Calculated properties

Task: estimate the LDA result for pyrite-type magnesium dioxide (-2% (001) biaxial strain).
Answer: strain energy 7.849 meV/atom and direction-averaged in-plane stress σip (positive for tension) -6.908 GPa

Q: What does HSE06 give for SrHSBr [P63mc]?
A: The unit cell dimension a is 4.663 Å, the lattice parameter c is 12.78 Å, the mass per unit volume is 2.769 g/cm^3 and the average nearest-neighbor distance ⟨dNN⟩ is 2.198 Å.

Task: estimate the r2SCAN+D3(BJ)-ATM result for MgSiS3 [R-3].
Answer: orientationally averaged electronic relative permittivity εr,∞ 6.489 and orientationally averaged refractive index in the long-wavelength limit 2.547

Task: estimate the MEAM (force field) result for B20 PtAl (under uniaxial strain of +3.6% in the [111] direction).
Answer: lowest ω_opt(Γ) (< 0 if imaginary) 35.85 cm^-1

Q: What does r2SCAN+D3(BJ) give for SiSe2 (silicon(IV) selenide) [Ibam, orthorhombic] (8 GPa)?
A: The theoretical band gap Eg is 1.38 eV.
In experiments on SiSe2 (phase not stated) at ambient pressure, the band gap is 2.4 eV.

Task: estimate the PBEsol result for AuCu [Pm-3m].
Answer: volume per atom 14.2 Å^3/atom
In experiments on AuCu (P4/mmm), the volume is 14.39 Å³/atom (diffraction).

Q: What does r2SCAN+rVV10 give for TiPt3S3Se5 [Pm, monoclinic] (in the ZrPt3S3Se5 lattice)?
A: The theoretical Eg^dir is 0.474 eV.

Task: estimate the LDA result for AgAu2TeSe3Br [Cm, monoclinic] (remark: doubtful: it includes the strain energy of another functional's geometry).
Answer: excess enthalpy over a mechanical mixture of R3m Ag3TeSe3Br and R3m Au3TeSe3Br -7.652 meV/atom

Task: estimate the MACE-MPA-0 (machine-learned potential) result for TiTa2NbC4 [Pmm2, orthorhombic].
Answer: Hill shear modulus 211.1 GPa, Young's modulus E in the Hill approximation 522.7 GPa, VRH Poisson's ratio 0.238, speed of sound (longitudinal, polycrystalline) 7.682 km/s, polycrystalline shear wave velocity 4.503 km/s and elastic-constant Debye temperature TD 668.7 K

Q: What does WC give for MgHgS2 [R3m, rhombohedral]?
A: The volume per atom is 24.1 Å^3/atom.

Q: What does r2SCAN give for TaNb3Ni2 [Amm2, orthorhombic]?
A: The E_f is -0.10 eV/atom.

Task: estimate the PBEsol result for Sr5CaMg2Ag4 [I4/mmm, tetragonal] (in the BaSr5Mg2Ag4 lattice).
Answer: density of states within about 0.4 eV of the Fermi energy 0.780 states/eV per atom